| formula | symmetry | system | experimental value | theory | remark | result |
|---|---|---|---|---|---|---|
| NaFeO(SeO$_3$) | Pbca | - | - | r2SCAN+U+rVV10 | - | net moment 0.0 μB/atom |
| HfMnB$_4$ | P6/mmm | - | - | r2SCAN | - | calculated band gap 0.0 eV |
| Li3PO4 | I-42m | - | Li3PO4 (Pnma): volume = 9.85 Å³/atom (diffraction) | r2SCAN | - | volume 10 Å³/atom |
| FeInO3 | R3m | - | - | r2SCAN | the magnetic order is undecided | largest atomic moment 3.67 μB; lead of parallel spins over the best other order -282.4 meV per magnetic atom |
| YAlAs2 | P21/c | - | - | r2SCAN+rVV10 | - | energy of formation -1.0 eV/atom |
| AlCrO4F | Pnna | - | - | r2SCAN+rVV10 | - | volume 15 Å³/atom |
| FeInIrS$_5$ | C2/m | - | - | HSE06+D3 | - | largest atomic moment 3.32 μB; magnetisation 0.00 T; lead of parallel spins over the best other order -98 meV per magnetic atom |
| h-Fe$_3$O$_4$ | Cmcm | - | - | r2SCAN+U, by a search for non-collinear orders | - | net moment with spins free to turn 0.00 μB per formula unit |
| Mg$_9$N$_2$Te$_6$ | Fm$\bar{3}$m | - | - | r2SCAN+rVV10 | - | energy of formation -1.0 eV/atom |
| Cu$_2$Fe$_3$S$_3$ | I$\bar{4}$m2 | double counting: fixed, bands: pbesol, kelvin: 600 | - | PBEsol+DMFT at 600 K with a fixed double counting | - | magnetic ions' share of the states at the poorer edge of the gap by DMFT, taken as 0 if there is no gap or a wide band sets it 0.00 %; mean lasting moment of the Fe atoms by DMFT 2.72 μB |
| VMn$_3$C | Pm$\bar{3}$m | double counting: fixed, bands: r2scan, kelvin: 600 | - | r2SCAN+DMFT at 600 K with a fixed double counting, paramagnetic | - | paramagnet's gap by DMFT 0.0 eV; largest instantaneous local moment along one axis by DMFT 2.21 μB |
| Cs2CoBr4 | Pnma | - | - | HSE06 | - | calculated band gap 4.2 eV |
| LiCoPd$_2$Be$_2$ | P4/mmm | - | - | r2SCAN | - | volume 11 Å³/atom |
| MgSiO$_3$ | P6$_3$/mmc | no spin | MgSiO3 (Pbca): volume = 10.43 Å³/atom (diffraction) | r2SCAN | - | volume 9 Å³/atom |
| MnIr$_2$Ga$_4$ | R$\bar{3}$m | - | - | r2SCAN | - | shear modulus 57 GPa; Young's modulus 153 GPa |
| LaWO3 | Pnma | - | - | HSE06 | - | volume 13 Å³/atom |